compound & space group & case & theory & remark & result & lab value \\
\hline
GaAl2BN4 & R3m & - & optB86b-vdW & - & harmonic mean of the directional hole effective masses 0.644 m_0 & - \\
BaRhGa & P4/nmm & - & MACE-MPA-0 (machine-learned potential) & doubtful: it relaxed to a cell whose proportions differ from the given one's by over 8% & Hill-averaged shear modulus G$_H$ 8.62 GPa; VRH-averaged elastic modulus E 20.20 GPa; single-crystal elastic constant C11 52.92 GPa; single-crystal elastic constant C12 13.49 GPa; single-crystal elastic constant C13 4.66 GPa; single-crystal elastic constant C33 3.35 GPa & - \\
BaPdGeSi2 & I4mm & - & optB88-vdW & - & density of electronic states g(E) within roughly 0.2 eV on either side of the Fermi level 0.364 states/eV per atom & - \\
DyCu4In & F-43m & - & rev-vdW-DF2+U & - & theoretical E$_{gap}$ 0.00 eV & - \\
In$_2$PtIrMg$_4$ & P-6m2 & - & DFT-PBEsol & - & bulk modulus B 92 GPa & - \\
Sn$_3$SSe$_5$ & P3m1 & same cell size and shape as Pt$_3$SSe$_5$ & HSE06+D3(BJ) & doubtful: it relaxed to a cell whose proportions differ from the given one's by over 8% & theoretical E$_{gap}$ 0.00 eV & unstrained Sn3SSe5 (alloy, P-3m1): optical gap 1.41 eV (300 K, piezoreflectance) \\
NiAgTe$_2$ & R-3m & - & DFT-PBEsol & - & theoretical E$_{gap}$ 0.00 eV & - \\
Ge$_3$O$_4$ & Pbam & - & DFT (r2SCAN) & - & lowest optical-branch frequency at the BZ center (negative for an imaginary mode) 87.54 cm^-1; mean phonon thermal conductivity κ$_{ph}$ at a temperature of 300 K 11.08 W/m·K; average κ$_L$ at 300 K (isotopically pure) 11.49 W/m·K & - \\
SrCaBi2O6 & R3 & - & r2SCAN+D3(BJ)-ATM & - & effective mass of electrons 1.77 m_0 & - \\
Si$_5$C$_3$Ge$_2$ & I-4m2 & (001) biaxial strain, ε = +1.6% & DFT (r2SCAN) & - & V/N 14.2 A^3/atom & - \\
Ba2SrW2O9 & R-3m & - & M06-SX & - & theoretical E$_{gap}$ 4.71 eV & - \\
ZnMgSr & P4/nmm & - & PET-OMAD-S (machine-learned potential) & - & lowest optical-branch frequency at the BZ center (negative for an imaginary mode) 82.91 cm^-1 & - \\
CoTa$_5$ & P2/m & - & DFT (r2SCAN) & - & V/N 16.8 A^3/atom & - \\
Pb2SeTe & P4/nmm & +2.4% biaxial strain in the (001) plane & DFT (LDA) & without LO-TO splitting & ω$_{max}$(Γ) 130 cm^-1 & - \\
Nb$_5$Ta$_2$Ti & I4/mmm & - & hybrid DFT (HSE06) & - & density of electronic states g(E) within roughly 0.2 eV on either side of the Fermi level 1.215 states/eV per atom & - \\
Fr$_{2}$CsAuF$_{6}$ & Fm-3m, No. 225 & - & DFT-PBEsol & without LO-TO splitting & ω$_{max}$(Γ) 449 cm^-1 & - \\